Crystal & Space group & Case & Method & Result & lab value \\
\hline
rhombohedral Sc2S3 & R-3 & external pressure of 1 GPa & r2SCAN & calculated smallest direct gap 2.089 eV & Sc2S3 (Fddd) at ambient pressure: band gap 2.53 eV (powder, diffuse reflection spectroscopy) \\
rhombohedral ordered CdS0.25Se0.5Te0.25 & R3m & (10-10) plane strained biaxially by -1% & HISS & calculated smallest direct gap 1.163 eV; energy relative to the unstrained cell 1.432 meV/atom; mean in-plane stress, positive in tension -0.790 GPa & - \\
ferroelectric NbLiO3 & - & +1% biaxial strain parallel to (11-20), zero out-of-plane strain & LDA & calculated smallest direct gap 3.603 eV & unstrained NbLiO3 (R3c): smallest direct gap 4.3 eV (single crystal, 298 K, direct transition) \\
rhombohedral ordered MgS0.5Te0.5 & R3m & - & HISS+SOC & calculated smallest direct gap 2.373 eV & - \\
h-BN & P63/mmc & external pressure of 6 GPa & DD-RSH-CAM & calculated smallest direct gap 6.703 eV & BN (hexagonal (h-BN), P63/mmc): smallest direct gap 6.45 eV (film, doped, 300 K, photocurrent excitation spectroscopy) \\
orthorhombic SnCl3Br & Pmn21 & external pressure of 1.5 GPa & rVV10 & calculated smallest direct gap 2.138 eV & - \\
NaLiIn2Te4 & I-4 & +1.5% shear strain between [001] and [100] & HISS & calculated smallest direct gap 2.454 eV & - \\
orthorhombic ordered GaP0.25As0.5Sb0.25 & Pmm2 & in the Al4PAs2Sb lattice & HSE06 & calculated smallest direct gap 0.976 eV & - \\